Simulation summary

Al4PAs3 [Pc] | GFN1-xTB (tight binding) | incompressibility: 68 GPa
ScAlN2 [C2/m] | PBE | ΔHf: -1.4 eV/atom
cubic lanthanum dihydride | PBEsol | average DOS within approximately ±0.2 eV of the Fermi level: 0.314 states/eV per atom | mean Fermi speed: 5.124 10⁵ m/s | direction-averaged Drude plasma frequency: 3.963 eV | directionally averaged resistivity–mean free path product: 16.75 10⁻¹⁶ Ω m² [experiment: LaH2 (Fm-3m): plasma energy = 3.88 eV (film, ellipsometry)]
cubic tantalum(IV) carbide | PBE | average DOS within approximately ±0.2 eV of the Fermi level: 0.321 states/eV per atom | mean Fermi speed: 9.487 10⁵ m/s | direction-averaged Drude plasma frequency: 8.186 eV | directionally averaged resistivity–mean free path product: 7.049 10⁻¹⁶ Ω m² [experiment: plasma energy = 7.9 eV (fit to optical phase data)]
Fe6Co5Ni [Cmmm], +1% biaxial strain in the (001) plane | PBEsol | net spin moment: 2.1 Bohr magnetons per atom
cobaltous carbonate [R-3c], spins alternating (0001) planes | WC (remark: doubtful: it includes the strain energy of another functional's geometry) | energy difference ΔE relative to the calculation started from ferromagnetic (FM) order: -14.80 meV per Co atom
Sr3AsCl3 [Pm-3m] | PBEsol | density: 3.386 g/cm3 | average distance from each atom to its closest neighbor: 3.008 angstrom | lattice constant a: 6.017 angstrom | As-site bond length averaged over the 6 nearest neighbours: 3.008 angstrom
MgZnHgTe3 [Imm2], -1% biaxial strain in the (001) plane | PBEsol | theoretical E_gap: 0.7 eV
Nb4Co7Cu [P2/m], +0.5% uniaxial strain along [001] | SevenNet-0 (machine-learned potential) | strain energy per atom: 0.123 meV atom⁻¹ | uniaxial tensile stress (negative in compression): 0.603 GPa
WMo2VS8 [Pmm2], +4.5% biaxial strain in the (001) plane | GFN1-xTB (tight binding) | average DOS within approximately ±0.4 eV of the Fermi level: 0.492 states/eV per atom | strain energy per atom: 22.59 meV atom⁻¹ | average in-plane stress (tensile positive): 4.092 GPa
Al2B4N5P [Amm2] | PBE+D3(BJ) | orientationally averaged effective hole mass (harmonic average): 1.139 mₑ
lanthanum indium oxide [P3m1] | PBE (remark: doubtful: it includes the strain energy of another functional's geometry) | ΔHf: -2.2 eV/atom
ScCu2InO4 [P-3m1], +1% biaxial strain in the (0001) plane | MACE-MPA-0 (machine-learned potential) (remark: without LO-TO splitting) | highest phonon wavenumber at q = 0 (without LO–TO splitting): 676 cm-1
wurtzite cadmium(II) telluride [P6_3mc] | HSE06@PBE | theoretical direct gap Eg,dir: 1.482 eV [experiment: CdTe (P63mc): band gap = 1.47 eV (film, UV-Vis absorption)]
In3GaNAs3 [Pm] | revPBE (remark: doubtful: it includes the strain energy of another functional's geometry) | ΔHf: -0.1 eV/atom
Mg3Cd2Zn3S8 [Cmm2] | PBE+D3(BJ) | theoretical E_gap: 2.2 eV
InGa2Al2N5 [R3m], -0.8% biaxial strain in the (11-20) plane | PET-OMat-S (machine-learned potential) | strain energy per atom: 1.854 meV atom⁻¹ | average in-plane stress (tensile positive): -3.032 GPa
Hg3S2Se [P3m1] | Stillinger-Weber (force field) | incompressibility: 62 GPa
H2ZnO2, 2D slab, +2% biaxial strain in its plane | PBEsol | strain energy per atom: 3.622 meV atom⁻¹ | avg. in-plane σ2D (tension > 0): 1.761 N/m
2H-tungsten(IV) selenide [P6_3/mmc], +1% biaxial strain in the (0001) plane | PBE+D3(BJ) | theoretical E_gap: 0.9 eV [experiment: WSe2 (P63/mmc): band gap = 1.2 eV (n-type)]
CaSe2 [I4/mmm] | LDA (remark: without LO-TO splitting) | highest phonon wavenumber at q = 0 (without LO–TO splitting): 234 cm-1
hexagonal lanthanum tribromide | HSE06@PBE | theoretical E_gap: 5.4 eV [experiment: band gap = 5.9 eV]
potassium dichloroargentate(I) [P4/mmm] | PBEsol | lowest optical-branch frequency at the BZ center (negative for an imaginary mode): -48.71 cm-1
HfW3Mo2N6 [P-3m1], +1% biaxial strain in the (0001) plane | MACE-MPA-0 (machine-learned potential) | strain energy per atom: 4.473 meV atom⁻¹ | average in-plane stress (tensile positive): 6.678 GPa
hcp lanthanum metal [P6_3/mmc], -1.2% uniaxial strain along [11-20] | PET-MAD-S 1.6 (machine-learned potential) (remark: doubtful: it relaxed to a cell whose proportions differ from the given one's by over 8%) | strain energy per atom: 0.566 meV atom⁻¹ | uniaxial tensile stress (negative in compression): -0.435 GPa
InGa3SeS3 [P3m1] | PET-OMAD-S+D3(BJ) (machine-learned potential) (remark: without LO-TO splitting) | highest phonon wavenumber at q = 0 (without LO–TO splitting): 343 cm-1
Sb2Cl3Br3 [Pm] | PBE+D3(BJ) | volume: 33 Å3/atom
full-Heusler LiIrGa2 | LDA | incompressibility: 144 GPa
AlB4N5 [R3m] | optB88-vdW | volume: 7 Å3/atom
Ti4CN3 [R-3m], -0.75% biaxial strain in the (0001) plane | PBEsol | average DOS within approximately ±0.2 eV of the Fermi level: 0.354 states/eV per atom | strain energy per atom: 2.080 meV atom⁻¹ | average in-plane stress (tensile positive): -4.604 GPa
InAlPAs [P3m1] | PET-MAD-S 1.6 (machine-learned potential) (remark: without LO-TO splitting) | highest phonon wavenumber at q = 0 (without LO–TO splitting): 370 cm-1
Co2Ag3Al [P2/m], on the lattice of Co2Ag3Cu | LDA | net spin moment: 0.4 Bohr magnetons per atom